Compound & Symmetry & System & Theory & Remark & Maximum zone-center phonon frequency (no LO-TO splitting) [cm^-1] & experiment \\
\hline
ordered Sc0.8In0.2N & R-3m & - & PET-MAD-S 1.6 (machine-learned potential) & without LO-TO splitting & 670 & - \\
titanium orthosilicate (TiSiO4) & F-43m & - & r²SCAN & without LO-TO splitting & 1094 & - \\
InAlPAs & R3m & sheared by +2.25% between the [1-100] and [0001] axes & GGA-PBE & without LO-TO splitting & 367 & - \\
diamond (carbon) & - & (001) in-plane biaxial strain of +1% & AIREBO (force field) & without LO-TO splitting & 1621 & unstrained C (diamond, Fd-3m): highest zone-centre phonon 1332.3 cm⁻¹ (triply degenerate, only first-order mode, Raman) \\
ScAlO3 & R3c & - & GGA-PBEsol & without LO-TO splitting & 697 & - \\
ordered HgS0.5Se0.5 & P-4m2 & - & PET-MAD-S 1.6 (machine-learned potential) & without LO-TO splitting & 217 & - \\
diamond cubic silicon & Fd-3m & - & SevenNet-0 (machine-learned potential) & without LO-TO splitting & 417 & highest zone-centre phonon 520 cm⁻¹ (Raman scattering) \\
hafnium zirconium tin oxide (HfZrSn2O8) & I-4 & - & SevenNet-0 (machine-learned potential) & without LO-TO splitting & 690 & - \\
B2 ScAl & - & (001) biaxial strain, ε∥ = -1.5%, ε⊥ = 0 & GGA-PBEsol & without LO-TO splitting & 305 & - \\
zincblende indium antimonide & - & +0.5% uniaxial deformation along [111] & r²SCAN & without LO-TO splitting & 173 & unstrained InSb (zincblende, F-43m): highest zone-centre phonon 179.6 cm⁻¹ (300 K, polarized micro-Raman) \\
AuAg2Cu3 intermetallic & Fmm2 & - & MACE-MPA-0 (machine-learned potential) & without LO-TO splitting & 243 & - \\
MgZnTe2 & P3m1 & - & r²SCAN & without LO-TO splitting & 262 & - \\